zinc-blende BiGa, substitutional Cd on the Ga site (Cd$_{Ga}$), 1 out of 16
functional: DFT-PBEsol
DOS near E$_F$ (about ±0.4 eV): 0.148 states/eV per atom

Pt$_2$HfS$_6$ [P$\bar{3}$1m], atomically thin sheet, number of layers: 2
functional: SCAN
valence band maximum below the vacuum level: 6.3 eV

In$_3$PAs$_2$ [C2]
functional: SCAN
calculated energy gap: 0.5 eV
observed: In3PAs2 (alloy, F-43m): band gap = 0.7 eV (0 K, transmission edge and photoluminescence)

GeBiSbTe4 [R3m], nanosheet, 2-layer slab
functional: MACE-MPA-0 (machine-learned potential)
remark: doubtful: it includes the strain energy of another functional's geometry
cleaving energy: 0.1 J/m²

Cd$_5$S$_4$Se [Imm2], (100) face, d$_{slab}$ = 6.2 Å
functional: HSE06@PBE
calculated lowest direct band-gap energy E$_{dir}$: 2.539 eV

Al$_2$Zn$_3$S$_6$ [R3], substitutional Cl on the S site (Cl$_{S}$) (site 3 of 4), 1 out of 18
functional: DFT-r2SCAN
remark: doubtful
total spin moment m$_s$ of the cell: 0.250 μ_B
largest atomic spin magnetic moment: 0.020 μ_B

GaAlP2 [R3m], neutral Ga-on-Al antisite, 28-atom cell, from the pure elements
functional: DFT-PBEsol
remark: doubtful: it includes the strain energy of another functional's geometry
formation energy E$_f$: 0.4 eV

CrTi$_7$CN$_3$ [C2]
functional: DFT-PBE
remark: doubtful: it includes the strain energy of another functional's geometry
E$_{form}$: -1.0 eV per atom

Bi$_2$Sb$_2$SeTe$_5$, substitutional Sn on the Sb site (Sn$_{Sb}$) (next to 1 Se and 5 Te) in a sheet, 1 out of 4
functional: PW91
remark: doubtful: it includes the strain energy of another functional's geometry
ΔE$_{sub}$: 0.0 eV

cubic PtRb$_2$I$_6$
functional: DFT-r2SCAN
length of lattice vector a: 11.38 Å
ρ: 5.088 g/cc
mean nearest-neighbor separation: 2.989 Å
shortest interatomic distance: 2.694 Å
observed: a = 11.217 Å (diffraction)

CoMo$_2$S$_4$ [C2/m], (001) face, d$_{slab}$ = 10.8 Å
functional: DFT-PBE
DOS near E$_F$ (about ±0.2 eV): 0.761 states/eV per atom

CdMgSSe [P3m1], (11$\bar{2}$0) face, d$_{slab}$ = 6.3 Å
functional: HSE06@PBE
conduction band minimum below the vacuum level: 3.5 eV

demicheleite-(Cl) (BiSCl) [Pnma], neutral native Bi interstitial (Bi$_{i}$), 24-atom host supercell
functional: PBE+D3(BJ)
largest displacement of a host atom: 1.377 Å

Sn$_5$SSe$_4$ [R$\bar{3}$m], (11$\bar{2}$0) face, d$_{slab}$ = 8.4 Å
functional: DFT-PBE
conduction band minimum below the vacuum level: 3.8 eV

Zn$_2$STe [P3m1], neutral S vacancy (V$_{S}$), 36-atom host supercell, chemical potentials taken from the elemental phases
functional: DFT-PBEsol
formation energy E$_f$: 3.4 eV

Si [Ia$\bar{3}$], (110) face, slab thickness 9.4 Å, H-passivated
functional: DFT-PBE
calculated energy gap: 0.5 eV
observed: bulk Si (Ia-3): band gap = 0.03 eV (far-infrared transmission)

GaAlInAs$_3$ [C222$_1$], (110) face, d$_{slab}$ = 16.5 Å
functional: HSE06@PBE
conduction band minimum below the vacuum level: 4.2 eV

La4Mn3FeSi4 [I-42m]
functional: DFT-PBE
magnetic moment: 0.4 Bohr magnetons per atom

Ta$_2$BP [R$\bar{3}$m], (11$\bar{2}$0) face, d$_{slab}$ = 6.7 Å
functional: revPBE
remark: doubtful: it includes the strain energy of another functional's geometry
specific surface energy: 2.4 J/m²

Bi$_3$NiPt$_2$Lu$_3$ [Imm2], (010) face, d$_{slab}$ = 13.7 Å
functional: DFT-PBEsol
mean nearest-neighbor separation: 2.732 Å
slab thickness between the outermost nuclei: 11.77 Å
shortest interatomic distance: 2.622 Å

ferroelectric TaLiO$_3$ [R3c], (11$\bar{2}$0) face, d$_{slab}$ = 5.1 Å
functional: DFT-r2SCAN
conduction band minimum below the vacuum level: 2.2 eV

RuMo [P$\bar{6}$m2], (11$\bar{2}$0) face, d$_{slab}$ = 8.2 Å
functional: DFT-PBEsol
calculated energy gap: 0.0 eV
observed: bulk Mo0.5Ru0.5 (alloy): band gap = 0 eV (a metal, no gap)

δ-SnAu
functional: DFT-PBEsol
length of lattice vector a: 4.336 Å
c-axis lattice parameter: 5.540 Å
ρ: 11.62 g/cc
mean nearest-neighbor separation: 2.816 Å
shortest interatomic distance: 2.770 Å
observed: a = 4.314, c = 5.512 Å (NiAs type), density = 11.74 g/cm³ (δ, NiAs type)

SnSSe [C2/m], atomically thin sheet, number of layers: 3
functional: PBE+D3(BJ)
cleaving energy: 0.3 J/m²

YSc2N3, (110) film, about 9 Å thick ({100} on the underlying cubic axes), with Ga for the outermost Y
functional: r2SCAN+D3(BJ)-ATM
conduction band minimum below the vacuum level: 3.6 eV

Li2CaSiO4 [I-42m], (100) surface, 10.1 Å film
functional: HSE06@PBE
remark: doubtful: the cell may not be fully relaxed
calculated lowest direct band-gap energy E$_{dir}$: 5.585 eV

α-ThSi2-type LaSi$_2$, neutral native Si interstitial (Si$_{i}$), 30-atom host supercell
functional: r2SCAN+SOC
DOS near E$_F$ (about ±0.4 eV): 0.428 states/eV per atom

ScSbSeTe$_2$ [R3m], atomically thin sheet, number of layers: 2
functional: PET-MAD-S 1.6+D3(BJ) (machine-learned potential)
cleaving energy: 0.5 J/m²

rock-salt AlAs [Fm$\bar{3}$m], neutral As vacancy (V$_{As}$), 54-atom supercell, Al-rich conditions
functional: PET-OMAD-S (machine-learned potential)
formation energy E$_f$: 0.9 eV

AlGa$_5$As$_6$ [P3m1], substitutional In on the Ga site (In$_{Ga}$) (site 3 of 5), 1 out of 20
functional: PBE+D3
remark: doubtful: it includes the strain energy of another functional's geometry
ΔE$_{sub}$: 0.4 eV

scheelite-type WBaO$_4$
functional: DFT-PBE
E$_{form}$: -2.7 eV per atom
observed: formation enthalpy = -407.7 kcal/mol (298 K)

Ge$_2$SSe [Pmc2$_1$], atomically thin sheet, number of layers: 2
functional: optB88-vdW
remark: doubtful
valence band maximum below the vacuum level: 5.0 eV
observed: Ge2SSe (alloy, Pnma): ionisation energy = 5.6 eV (XPS)